Simulation summary

According to DFT-PBEsol, a neutral Li interstitial in NbWTe4 (P-6m2) (24-atom cell, from the pure elements) (remark: doubtful: it includes the strain energy of another functional's geometry) has a defect formation energy of -0.8 eV.

At the PBE+D3 level, a nanosheet of Sb$_{2}$Te$_{3}$ (#166) (1-layer) shows a cleaving energy of 0.4 J/m².

According to DFT-PBE, a nanosheet of PtSeTe (#156) (1-layer) (remark: doubtful) has an EA of 4.5 eV.

At the r2SCAN+rVV10 level, the (11-20) face of ordered Cd$_{0.4}$Hg$_{0.2}$Zn$_{0.4}$S (#160) (t$_{film}$ = 4.0 Å) (remark: doubtful: it includes the strain energy of another functional's geometry) shows an E$_{surf}$ of 0.4 J/m².

At the DFT-PBEsol level, the (110) surface of RuPt4 (I4/mmm) (7.8 Å film) shows a DOS near E$_{F}$ (about ±0.2 eV) of 1.422 states/eV per atom.

At the HSE06@PBE level, a sheet of α-GeSe (Pnma) (4 layers) shows an EA of 3.5 eV. Experimentally, GeSe (Pnma) has an electron affinity of 4.27 eV (ionisation energy less the band gap).

At the DFT-PBE level, the (010) face of MgSn$_{2}$O$_{3}$ (#11) (t$_{film}$ = 4.0 Å) shows an E$_{surf}$ of 0.3 J/m².

According to DFT-PBEsol, a neutral Sc vacancy defect (Vac$_{\mathrm{Sc}}$) (site 2 of 3) in YSc$_{5}$N$_{6}$ (#164) (cell size N$_{atoms}$ = 36) has a mean radial shift ⟨Δr⟩ of the defect's first neighbours (negative if inward) of 0.164 Å and a max. displacement of host atoms of 0.166 Å.

At the DFT-PBEsol level, PtNi$_{3}$Si$_{4}$ (#6) shows a theoretical energy band gap of 0.0 eV.

According to PBE+D3(BJ), the (11-20) face of ordered Ga$_{0.2}$Al$_{0.8}$As (#160) (t$_{film}$ = 4.1 Å) has an EA of 3.8 eV.

At the DFT-r2SCAN level, a (110)-oriented slab of MnZnS$_{2}$ (~7 Å thick ({100} of the parent cubic lattice), outermost Mn replaced by Sn) shows a DOS near E$_{F}$ (about ±0.2 eV) of 0.104 states/eV per atom and a maximum atom-resolved spin moment of 4.083 μB.

At the MACE-MPA-0 (machine-learned potential) level, ordered Na$_{0.5}$Li$_{1.5}$SbNbO$_{6}$ (#146) shows a shear modulus (VRH average) of 85.33 GPa, a polycrystalline Young's modulus (Hill) of 208.1 GPa, a C$_{11}$ of 228.7 GPa, a C$_{12}$ of 51.43 GPa, a C$_{13}$ of 81.17 GPa and a C$_{33}$ of 229.0 GPa.

According to optB86b-vdW, a sheet of CaH2O2 (P-3m1) (2 layers) has an EA of 1.6 eV.

At the DFT-PBEsol level, the (110) face of Mg$_{2}$PdZn (#123) (t$_{film}$ = 9.1 Å) shows an average nearest-neighbor distance ⟨d$_{NN}$⟩ of 2.712 Å, an extent of the slab's atomic coordinates along the surface normal of 7.020 Å and a shortest interatomic contact of 2.632 Å.

According to DFT-PBE, antiperovskite Sr$_{3}$SnO has a lattice parameter along the a axis of 5.180 Å, a calculated density of 4.750 g/cm³, an average nearest-neighbor distance ⟨d$_{NN}$⟩ of 2.805 Å and a mean Sn–neighbor distance (12 nearest neighbors) of 3.663 Å. Experimentally, it has a = 5.12 Å (perovskite type, X-ray diffraction) and a density of 4.78 g/cm³ (perovskite type).

According to HSE06@PBE, SrBiS2F (P4/nmm) has a theoretical minimum direct band gap of 1.127 eV. In experiments on it, the optical gap is 1.07 eV (at an unstated temperature, by optical absorption, on a powder).

At the DFT-r2SCAN level, AuPS4 (I-4) shows a lattice parameter along the a axis of 6.544 Å and a unit-cell edge length c of 6.455 Å.

At the DFT-PBEsol level, a neutral Zr-on-P antisite defect (Zr$_{\mathrm{P}}$) (6-fold site) in ZrP$_{2}$ (#62) (supercell of 24 atoms, under phosphorus-rich conditions) shows a defect formation energy of 5.6 eV.

At the DFT-r2SCAN level, In$_{8}$O$_{11}$N (#1) (widely separated impurity pair) (remark: doubtful: the cells may differ in a second way, such as a distortion that only some of them made, so their differences needn't come from the stated change) shows a pair binding energy (negative = bound) of 0.192 eV.

At the PBE+D3(BJ) level, VOCl (#59) shows an E$_{f}$ of -1.8 eV atom⁻¹. Measurements on it find a formation enthalpy of -602.5 kJ/mol (298 K).

At the DFT-r2SCAN level, a neutral He interstitial defect (He$_{\mathrm{i}}$) in ordered Na$_{0.5}$Li$_{0.5}$TaO$_{3}$ (#146) (supercell size: 40 atoms, reference: pure elements) shows a defect formation energy of 1.1 eV.

At the MACE-MPA-0 (machine-learned potential) level, YInAlGaO6 (R3) shows a Debye temperature from elastic constants of 531.2 K.

According to DFT (LDA), the (001) face of C11b NbSi$_{2}$ (#139) (t$_{film}$ = 16.3 Å) has a DOS near E$_{F}$ (about ±0.2 eV) of 0.324 states/eV per atom.

At the DFT-PBE level, ordered MgSn$_{0.5}$Si$_{0.5}$N$_{2}$ (#82) shows a bulk elastic modulus of 144 GPa.